| compound | symmetry | system | theory | remark | result | experimental value |
|---|---|---|---|---|---|---|
| B2 LuPd | - | - | BEEF-vdW | - | E_form -0.90 eV per atom | - |
| B2 TiNi | Pm-3m | - | PBEsol | - | a 2.970 angstrom | a = 3.015 Å |
| Ca₁₀Ge₁₆B₆O₅₁ | Pba2 | structure from r2SCAN relaxation | mBJ | - | computed direct band gap 5.24 eV | - |
| GdPdBi | F4̄3m | - | LAK | - | elastic tensor component C33 112 GPa; elastic tensor component C44 36.7 GPa; elastic tensor component C66 36.7 GPa | - |
| L21 Co₂TiAl | - | - | HSEsol | in its own antiferromagnetic order | total magnetic moment per atom 0.00 μ_B/atom | saturation moment per atom 0.175 μB (L2_1) |
| ErFeO3 | Pnma | - | PBE0 | - | high-frequency dielectric constant ε_∞ 4.91 | - |
| LiYbW2O8 | P2/c | - | B3LYP | - | computed direct band gap 4.07 eV | - |
| NaInSe₂ | R3̄m | - | HSE06+D3 | - | computed band gap 1.89 eV | - |
| Hg₃AsS₄Br | P6₃mc | structure from r2SCAN relaxation | HISS | - | computed band gap 2.78 eV | optical gap 2.43 eV (taken as an indirect gap, at room temperature, from a Tauc plot of absorption, on a single crystal) |
| dioptase (CuSiO₃·H₂O) | - | - | PBEsol | - | average volume per atom 9.9 Å^3/atom | volume 9.34 Å³/atom (diffraction) |
| hexagonal gallium mononitride | - | - | MS2 | - | compression modulus 192 GPa | bulk modulus 188 GPa (hexagonal) |
| jamesonite Pb₄FeSb₆S₁₄ | - | - | r2SCAN | - | cohesion energy 3.34 eV per atom | - |
| fcc palladium | - | - | r²SCAN+D3 | - | compression modulus 197 GPa | bulk modulus 180.8 GPa (298 K, isothermal) |
| Nb4AlC3 | P63/mmc | - | BLYP | - | orientation-averaged shear modulus G 132 GPa; effective isotropic Young modulus Y 323 GPa; Poisson's ratio of a randomly oriented polycrystal 0.225; elastic tensor component C11 386 GPa; elastic tensor component C12 111 GPa; elastic tensor component C13 116 GPa | shear modulus 127 GPa, Young's modulus 306 GPa (413 MAX phase), Poisson's ratio 0.2 (413 MAX phase) |
| dicesium chromate (Cs₂CrO₄) | Pnma | - | HSEsol | - | a 8.352 angstrom; b-axis length 6.217 angstrom; unit-cell edge length c 11.106 angstrom | a = 8.363, b = 6.226, c = 11.135 Å (diffraction, on the paper's own axes) |
| beta-MnS | F-43m | - | PBE0 | - | a 5.613 angstrom | a = 5.611 Å (sphalerite, 298 K, X-ray diffraction) |
| antifluorite Be2B | Fm-3m | - | rev-vdW-DF2 | - | a 4.564 angstrom | a = 4.663 Å (anti-fluorite, 298 K) |
| rock salt yttrium monoantimonide | - | - | vdW-DF-cx | - | average volume per atom 28.9 Å^3/atom | volume 29.28 Å³/atom (diffraction) |
| tetragonal terbium(III) phosphate | - | - | HSE06 | without LO-TO splitting | highest-frequency Γ mode without LO–TO splitting 1071 cm-1 | highest zone-centre phonon 1049 cm⁻¹ (zircon, single crystal, 298 K, highest Raman-active mode, B1g internal; 11 of 12 expected Raman modes observed, polarized Raman) |
| lithium yttrium fluoride (LiYF₄) | I4₁/a | - | vdW-DF-cx | - | average volume per atom 12.1 Å^3/atom | volume 11.93 Å³/atom (diffraction) |
| monoclinic lanthanum(III) phosphate | - | - | optB86b-vdW | - | average volume per atom 12.8 Å^3/atom | volume 12.74 Å³/atom (diffraction) |
| indium monobromide (InBr) | Cmcm | - | B3LYP | it relaxed far from the starting structure; of the electrons alone, at long wavelengths | refraction index 1.66; refractive index anisotropy (Δn) 0.399 | - |
| full-Heusler Ni2HfSn | Fm-3m | - | r2SCAN | - | E_form -0.48 eV per atom | - |
| A15 V3Si | Pm-3n | - | PBE | - | orientation-averaged shear modulus G 50.3 GPa; effective isotropic Young modulus Y 139 GPa; Poisson's ratio of a randomly oriented polycrystal 0.382; elastic tensor component C11 239 GPa; elastic tensor component C12 175 GPa; elastic tensor component C13 175 GPa | Young's modulus 213 GPa (ultrasonic), Poisson's ratio 0.298, C11 233.6 GPa (single crystal, 77 K, ultrasonic), C12 120.9 GPa (A15, single crystal, 298 K) |